Task: estimate the r2SCAN meta-GGA result for hexagonal MgHf$_2$C (magnesium hafnium carbide) (P6$_3$/mmc).
Answer: resistivity ρ at 300 K 19.8 micro-ohm cm

Task: estimate the DFT (PBEsol) result for tetragonal RbCsMgBrCl$_3$ (I4mm) (+3% biaxial strain in the (001) plane).
Answer: calculated band gap E$_g$ 4.39 eV

Q: What does HSE06 hybrid DFT give for rhombohedral GeTiO$_3$ (R$\bar{3}$) (remark: doubtful: it relaxed to a cell whose proportions differ from the given one's by over 8%)?
A: The calculated band gap E$_g$ is 2.39 eV.

Task: estimate the SOGGA result for Pb2Zn3S2Se3 (R3m).
Answer: average volume per atom 25.9 Å^3/atom

Q: What does r²SCAN+rVV10 give for rhombohedral ThOsH$_6$ (thorium osmium hydride) (R$\bar{3}$m) (+1% biaxial strain in the (10-10) plane)?
A: The calculated band gap E$_g$ is 2.37 eV.

As measured, KNbO3 (P4mm) has a volume of 12.98 Å³/atom (diffraction).
Q: What does PET-OMat-S (machine-learned potential) give for rhombohedral potassium niobium oxide (R3m)?
A: The average volume per atom is 13.7 Å^3/atom.

Task: estimate the LC-ωPBE result for orthorhombic AlBN$_2$ (Pmn2$_1$).
Answer: calculated direct gap E$_g$,dir 11.56 eV

Q: What does DFT-LDA give for monoclinic ZnCd$_5$Se$_6$ (zinc cadmium selenide) (C2) (remark: doubtful: it includes the strain energy of another functional's geometry)?
A: The formation energy referenced to the P6222 phases of ZnSe and CdSe is 5.895 meV per atom.

Q: What does HISS give for L12 Ni$_3$Sn (Pm$\bar{3}$m)?
A: The lowest optical phonon frequency at Γ (imaginary shown as negative) is 148.2 1/cm.

Q: What does DFT (PBEsol) give for orthorhombic Ca$_2$Mn$_4$PbGe$_3$ (calcium manganese lead germanide) (Amm2)?
A: The ΔE$_f$ is -0.20 eV atom⁻¹.

Task: estimate the PET-MAD-S 1.6+D3(BJ) (machine-learned potential) result for monoclinic Te$_4$Sb$_3$AsCl$_4$ (Cm).
Answer: average volume per atom 31.9 Å^3/atom

Q: What does BEEF-vdW give for tetragonal Ba$_2$Ag intermetallic (I4/mmm)?
A: The density of states N(E) averaged over approximately E$_F$ ± 0.2 eV is 1.092 states/eV per atom, the average electron speed at the Fermi level is 3.511 10⁵ m/s, the ħω_p (directional average) is 3.197 eV, the bare in-plane plasma frequency ω$_p$,ab is 3.260 eV, the Drude plasma frequency for light polarized along c is 3.067 eV and the mean ρ$_0$ × λ over crystal directions is 19.75 10⁻¹⁶ Ω m².

Q: What does rVV10 give for orthorhombic Hg$_4$BrCl$_5$I$_2$ (Fmm2)?
A: The m$_e$* is 0.18 m_0.

Q: What does r2SCAN meta-GGA give for KClF2 (R-3m)?
A: The average volume per atom is 22.9 Å^3/atom.

Q: What does LDA (VWN) give for cubic ZrCu$_4$Sn intermetallic (F$\bar{4}$3m)?
A: The density of states N(E) averaged over approximately E$_F$ ± 0.2 eV is 0.908 states/eV per atom.

Q: What does DFT (PBEsol) give for GaAl4SbAs4 (Imm2) (at 6 GPa) (remark: doubtful)?
A: The orientationally averaged electronic relative permittivity ε$_r$,∞ is 10.33 and the long-wavelength index of refraction (isotropic average) is 3.215.

Q: What does MACE-MPA-0 (machine-learned potential) give for orthorhombic TaRhIrAl intermetallic (Pmmm)?
A: The average volume per atom is 15.0 Å^3/atom.

Task: estimate the HSE06 hybrid DFT result for tetragonal MoTa$_2$NbC$_4$ (molybdenum tantalum niobium carbide) (P4/mmm).
Answer: density of states N(E) averaged over approximately E$_F$ ± 0.2 eV 0.303 states/eV per atom

Q: What does SOGGA give for Mo2N (R-3m)?
A: The (ρλ)_ab is 8.612 10⁻¹⁶ Ω m² and the ρ × λ parallel to the c axis is 12.23 10⁻¹⁶ Ω m².

Measurements on AuSn4 (Aea2) find a volume of 24.84 Å³/atom (diffraction).
Q: What does HSE12+SOC give for eta-AuSn$_4$ (Ccce)?
A: The average volume per atom is 25.1 Å^3/atom.

Task: estimate the TPSS result for trigonal Al$_3$N$_2$Sb (P3m1).
Answer: average volume per atom 15.3 Å^3/atom

Q: What does PET-OMAD-S (machine-learned potential) give for cubic Sr$_3$PBr$_3$ (Pm$\bar{3}$m)?
A: The shear modulus (VRH average) is 20.25 GPa, the isotropic Young's modulus in the Voigt–Reuss–Hill (VRH) scheme is 50.46 GPa, the single-crystal elastic constant C11 is 83.52 GPa, the single-crystal elastic constant C12 is 7.91 GPa, the single-crystal elastic constant C44 is 12.97 GPa and the Poisson's ratio from the Hill-averaged bulk and shear moduli is 0.246.

Q: What does HSE06 hybrid DFT give for trigonal MgCd$_3$Te$_4$ (magnesium cadmium telluride) (P3m1) (+2% uniaxial strain along [1-100])?
A: The calculated band gap E$_g$ is 1.76 eV.

Q: What does BEEF-vdW give for triclinic ZnIn$_3$PSe$_4$ (P1)?
A: The ΔE$_f$ is -0.52 eV atom⁻¹.

Task: estimate the HSE06 hybrid DFT result for rhombohedral Ti$_6$CN$_5$ (R32).
Answer: magnetic moment per atom 0.41 Bohr magnetons per atom

Task: estimate the HSE06 hybrid DFT result for cubic Sr$_2$LuPO$_6$ (Fm$\bar{3}$m) (started as R-3).
Answer: calculated direct gap E$_g$,dir 6.669 eV and structural energy difference relative to the Fm$\bar{3}$m form 0.00 meV per atom

Q: What does DFT (PBEsol) give for CaLa2PtAl3Ge2 (Amm2)?
A: The average volume per atom is 21.3 Å^3/atom.

Q: What does rev-vdW-DF2 give for orthorhombic AgAlIn$_2$ intermetallic (Amm2)?
A: The density of states N(E) averaged over approximately E$_F$ ± 0.2 eV is 0.385 states/eV per atom and the average electron speed at the Fermi level is 10.77 10⁵ m/s.

Q: What does WC give for NiGaGe (P4/nmm)?
A: The calculated band gap E$_g$ is 0.00 eV.

Q: What does r²SCAN+D3(BJ) give for monoclinic Bi$_3$AsS$_3$Te$_3$ (Pm) (on the lattice of Bi3SbS3Te3)?
A: The avg. NN distance r$_{NN}$ is 2.829 Å and the mean distance between the arsenic site and the 6 closest atoms is 2.801 Å.

Task: estimate the GAM result for PdSi2 (Fm-3m).
Answer: calculated band gap E$_g$ 0.00 eV

Task: estimate the r2SCAN meta-GGA result for tetragonal Sr$_2$MnO$_4$ (strontium manganese oxide) (I4/mmm) (remark: not the ground state; without LO-TO splitting).
Answer: highest optical phonon frequency at Γ 545 1/cm